First-principles data

Ba6Te2Se3S in C2/m by DFT-HSE06 → calculated minimum direct energy gap 2.53 eV, calculated electronic band gap E_g with SOC included 2.25 eV, calculated minimum vertical band gap in the presence of SOC 2.34 eV
CaLaCrVO6 in Pc by DFT-HSE06 → calculated minimum direct energy gap 2.81 eV
C17H18ClNO in P-1 by DFT-HSE06 → calculated minimum direct energy gap 4.21 eV, calculated electronic band gap E_g with SOC included 4.17 eV
C6H18Cl2N2O4 in P1 by r²SCAN+rVV10 → calculated minimum direct energy gap 5.41 eV
Li4PdP2S8 in P-1 by DFT-HSE06 → calculated minimum direct energy gap 2.99 eV, calculated electronic band gap E_g with SOC included 2.73 eV
Na2PbTcCl8 in P2/m by r²SCAN+rVV10 → calculated minimum direct energy gap 1.18 eV, calculated electronic band gap E_g with SOC included 1.10 eV
CsEuAsS3 in P21/c by DFT-HSE06 → calculated minimum direct energy gap 2.10 eV [experimental value: band gap = 2.0 eV]
ScVO4 in P2/c by DFT-HSE06 → calculated minimum direct energy gap 3.55 eV, calculated electronic band gap E_g with SOC included 3.38 eV [experimental value: ScVO4 (I41/amd): optical gap = 3.49 eV (77 K, lowest band of the luminescence excitation spectrum)]